First-principles data

| compound | symmetry | system | method | calculated band gap [eV] | expt. |
|---|---|---|---|---|---|
| SnCo2NiO6 | Pc, no. 7 | - | r2SCAN+U+rVV10 | 1.25 | - |
| ScS | P6_3/mmc, no. 194 | - | r2SCAN+rVV10 | 0.00 | ScS (Fm-3m): band gap 0 eV (metallic, no gap) |
| BiTlKF6 | P31c, no. 159 | - | HSE06 hybrid DFT | 4.01 | - |
| Ba3H4 | P6_3/mcm, no. 193 | - | r2SCAN meta-GGA | 0.00 | - |
| HgBaNaSb | P4/nmm, no. 129 | - | HSE06 hybrid DFT | 1.21 | - |
| In4Sn3O12 | R3 | - | DD-r2SCANH with spin-orbit coupling | 3.41 | In4Sn3O12 (R-3): optical gap 3.5 eV (rough estimate from transmission spectrum, degenerate n-type sputtered film, optical transmission) |
| Bi4As2S3 | C2/m, no. 12 | - | r2SCAN+rVV10 | 0.20 | - |
| Ti4YN5 | P6_3/mmc, no. 194 | - | r2SCAN meta-GGA | 0.00 | - |
| Al3FeY3Si2 | P-62m, no. 189 | - | r2SCAN meta-GGA | 0.00 | - |
| BiCaNaO4 | Pnma, no. 62 | - | HSE06 hybrid DFT | 2.84 | - |
| La2BN3 | P2_1, no. 4 | - | r2SCAN meta-GGA | 1.89 | - |
| Ta2IrO7 | C2/c, no. 15 | - | r2SCAN+rVV10 | 0.00 | - |
| Y2Fe3Ir | R-3m | - | r2SCAN meta-GGA | 0.00 | - |
| Bi5Zr3 | P6/mmm, no. 191 | spin-paired calculation | r2SCAN+rVV10 | 0.00 | - |
| CsH | Pm-3m, no. 221 | - | HSE06 hybrid DFT | 3.65 | CsH (Fm-3m): band gap 4.4 eV (at zero pressure) |
| TiSi7C8 | P3m1 | - | HSE06 hybrid DFT | 2.97 | - |
| TiCu2O4 | I4/mmm, no. 139 | - | r2SCAN meta-GGA | 0.00 | - |
| HfY2S5 | Pnma, no. 62 | - | r2SCAN+rVV10 | 1.51 | - |
| HB3O5 | P21 | - | HSE06 hybrid DFT | 9.73 | - |
| In5Cs9Si7O26 | R3, no. 146 | - | r2SCANh | 3.24 | - |
| BaSb2 | P2_1/c, no. 14 | - | r2SCAN meta-GGA | 0.43 | - |
| SnSe2 | Ibam | no spin | r2SCAN+rVV10 | 1.54 | SnSe2 (trigonal, P-3m1): band gap 0.97 eV (indirect) |
| ordered InTe0.5S2.5 | P1, no. 1 | - | HSE06 hybrid DFT | 2.59 | - |
| AgPt3O | C2/m, no. 12 | - | r2SCAN meta-GGA | 0.00 | - |